Simulation summary

Task: estimate the LDA result for K2Be2AsSb in P-6m2.
Answer: E_f -0.31 eV per atom

Task: estimate the PBE result for the hafnium zirconium chromium silicide Hf2ZrCr2Si3 in Cmcm.
Answer: magnetization M 0.00 Bohr magnetons per atom

Task: estimate the SevenNet-l3i5 (machine-learned potential) result for the bismuth silver oxide BiAgO2 in R-3m.
Answer: K0 91 GPa

Task: estimate the LDA result for Co5NiSi3 in Amm2.
Answer: magnetization M 0.31 Bohr magnetons per atom

Q: What does PBEsol give for akimotoite (MgSiO3) (biaxial ε∥ = -1%, (0001) plane)?
A: The conduction-band effective mass is 0.39 m_0.

Q: What does PET-OMat-S (machine-learned potential) give for the hafnium zirconium molybdenum nitride Hf2ZrMoN4 in P4mm?
A: The lowest zone-centre optic mode frequency (negative when imaginary) is 48.43 1/cm.

Q: What does PW91 give for Ba2TiSnO6 in P4/mmm (remark: doubtful)?
A: The conduction-band effective mass is 0.42 m_0.

Q: What does PBE give for the lithium gold oxide LiAuO in I4/mmm (constrained to the LiAgO lattice) (remark: without LO-TO splitting)?
A: The top zone-centre optical mode is 599 1/cm.

Task: estimate the PET-OMAD-S (machine-learned potential) result for Rb4Au7Sn2 in R-3m.
Answer: atomic volume 29.7 Å^3/atom
Measurements on it find a volume of 29.88 Å³/atom (diffraction).

Task: estimate the GFN1-xTB (tight binding) result for GeSi5N8 in Pm (uniaxial [010] strain of +3%, laterally clamped).
Answer: calculated E_gap 3.65 eV

Task: estimate the rev-vdW-DF2 result for WReS2Te2 in P-6m2.
Answer: electronic density of states near the Fermi level (within about 0.2 eV) 0.435 states/eV per atom

Task: estimate the SCAN result for WMo2Pt6 in C2/m (-2.4% uniaxial strain along [001], other dimensions held).
Answer: electronic density of states near the Fermi level (within about 0.2 eV) 0.507 states/eV per atom

Task: estimate the CHGNet 0.3.0 (machine-learned potential) result for rock-salt YAs in Fm-3m (under uniaxial strain of -0.75% in the [001] direction) (remark: without LO-TO splitting).
Answer: top zone-centre optical mode 119 1/cm

Q: What does LDA give for InGaAl2O6 in Cm?
A: The conduction-band effective mass is 0.30 m_0.

Q: What does PET-MAD-S 1.6 (machine-learned potential) give for the titanium zirconium carbide TiZrC2 in P4/mmm?
A: The atomic volume is 11.8 Å^3/atom.

Q: What does PBEsol give for the indium gallium aluminum nitride InGaAlN3 in Cc?
A: The E_f is -0.71 eV per atom.